DFT results

DFT (PBEsol) gives orthorhombic MoMg3P4 (Pmn21, orthorhombic) (uniaxial strain ∥ [100]: -1%) a volume per atom of 23 A^3/atom.

PET-OMat-S (machine-learned potential) gives orthorhombic Mn4CN (Fdd2, orthorhombic) a volume per atom of 10 A^3/atom.

PET-OMAD-S (machine-learned potential) gives triclinic InAuTeSe (P1, triclinic) a volume per atom of 28 A^3/atom.

OFR2 predicts that orthorhombic ZnInScMg (Pmmm, orthorhombic) has a volume per atom of 19 A^3/atom.

AM05 gives monoclinic Al6NbTi (C2/m, monoclinic) a volume per atom of 16 A^3/atom.

PET-MAD-S 1.6 (machine-learned potential) gives orthorhombic ordered In0.25Ga0.25Al0.5Sb (Pmm2, orthorhombic) a volume per atom of 31 A^3/atom.

hybrid DFT (HSE06) gives tetragonal Cu2YLaO2Te2 (P4mm, tetragonal) a volume per atom of 20 A^3/atom.

PET-OMAD-S (machine-learned potential) gives CuAlGe (F-43m) a volume per atom of 16 A^3/atom.

Experiment gives unstrained WSi2 (I4/mmm) a volume of 13.48 Å³/atom (diffraction). PET-MAD-S 1.6+D3(BJ) (machine-learned potential) predicts that hexagonal WSi2 (P6222, hexagonal) ((10-10) biaxial strain, ε = +2%) has a volume per atom of 13 A^3/atom.

PET-OMat-S+D3(BJ) (machine-learned potential) predicts that monoclinic BiSbSeTe2 (P2/m, monoclinic) has a volume per atom of 31 A^3/atom.

BEEF-vdW gives tetragonal AlPd2Pt (I4/mcm, tetragonal) a volume per atom of 15 A^3/atom.

DFT-LDA predicts that Os2O5 (C2/m) has a volume per atom of 12 A^3/atom.

DFT (PBEsol) predicts that orthorhombic Ni4LaGe (Cmmm, orthorhombic) has a volume per atom of 14 A^3/atom.

DFT (r2SCAN) gives orthorhombic Ga2V5ZrN2 (Amm2, orthorhombic) a volume per atom of 13 A^3/atom.

optPBE-vdW predicts that Sc2SiGeTe6 (R3) has a volume per atom of 32 A^3/atom.

PET-OMat-S (machine-learned potential) predicts that orthorhombic ordered Ga0.6Al0.4N (Imm2, orthorhombic) has a volume per atom of 11 A^3/atom.

MACE-MPA-0 (machine-learned potential) gives InGaTe2 (P4/mmm) (at 1.5 GPa) a volume per atom of 28 A^3/atom.

EAM (force field) predicts that orthorhombic AgTa3 (Cmmm, orthorhombic) (remark: doubtful: it relaxed to a cell whose proportions differ from the given one's by over 8%) has a volume per atom of 18 A^3/atom.

SevenNet-l3i5 (machine-learned potential) predicts that hexagonal Ga2Sb (P63/mmc, hexagonal) has a volume per atom of 23 A^3/atom.

In experiments on unstrained SnIr (P63/mmc), the volume is 19.05 Å³/atom (diffraction). DFT (r2SCAN) predicts that NiAs-type SnIr (P63/mmc, hexagonal) ((11-20) biaxial strain, ε = +1%) has a volume per atom of 20 A^3/atom.

hybrid DFT (HSE06) predicts that Ni6SiGa (P4/mmm) (remark: doubtful) has a volume per atom of 11 A^3/atom.

PET-MAD-S 1.6 (machine-learned potential) gives orthorhombic ordered K0.5Na0.5Mg0.25Zn0.75P (Fmm2, orthorhombic) a volume per atom of 22 A^3/atom.

DFT (PBEsol) gives tetragonal Ag2MgGeSe4 (I-4, tetragonal) a volume per atom of 25 A^3/atom.

PET-OMat-S (machine-learned potential) gives tetragonal Pt3PdNi4 (I4/mmm, tetragonal) a volume per atom of 13 A^3/atom.